Computed values

Calculations on RuZrSi [P$\bar{6}$2m] ((0001) biaxial strain, ε = -1%) with PET-OMAD-S (machine-learned potential) yield a strain energy of 2.072 meV per atom and an average in-plane stress (tensile positive) of -2.181 GPa.
Calculations on 3C-SiC [F$\bar{4}$3m] ([110] axis strained uniaxially by +2.4%) with PBEsol+D3(BJ) yield a V/N of 10.5 Å³ per atom. Measurements on unstrained SiC (F-43m) find a volume of 10.35 Å³/atom (diffraction).
Calculations on zinc-blende SiGe with DFT-PBE yield an arithmetic mean of the Voigt and Reuss shear moduli of 54.74 GPa, a Hill-averaged Young's modulus of 131.8 GPa, a single-crystal elastic constant C11 of 129.1 GPa, a single-crystal elastic constant C12 of 46.53 GPa and a single-crystal elastic constant C44 of 66.13 GPa.
Calculations on TaZrSi [Pnma] with WC yield a N(E) within ~0.4 eV of E$_F$ of 0.550 states/eV per atom.
Calculations on L10 FePd with DFT-r2SCAN yield a calculated band gap of 0.00 eV.
Calculations on BiLi$_3$S$_3$ [R3c] (external pressure of 20 GPa) with DFT-PBEsol yield a V/N of 13.9 Å³ per atom.
Calculations on MoWSe$_2$Te$_2$ [P3m1] ([11$\bar{2}$0] axis strained uniaxially by +1.5%) with RPBE yield a directional harmonic mean hole mass ⟨1/m$_h$*⟩⁻¹ of 1.058 m₀.
Calculations on Mn$_5$Co$_9$ [P3m1] with DFT-PBEsol yield a ΔH$_f$ of 0.00 eV/atom.
Calculations on CrMoW$_2$C$_4$ [Pmm2] (ordered Pmm2 structure with 44% unlike-atom pairs) with DFT-r2SCAN yield a N(E) within ~0.4 eV of E$_F$ of 0.227 states/eV per atom.
Calculations on CuScCl4 [P2/m] with PBE+D3(BJ) yield a lowest Γ-point phonon frequency excluding acoustic modes (imaginary reported as negative) of -56.03 cm⁻¹.
Calculations on AlGaN$_2$ [R3m] (under +2.25% shear between [11$\bar{2}$0] and [1$\bar{1}$00]) with DFT-PBEsol yield a mean nearest-neighbour distance of 1.902 Å, a smallest first-neighbour distance of nitrogen of 1.888 Å and a distance from nitrogen to the furthest atom in its first coordination sphere of 1.956 Å.
With DFT-PBE, we obtain for ZnHgSeTe [P3m1] (remark: without LO-TO splitting) a highest optical phonon frequency at Γ of 182 cm⁻¹.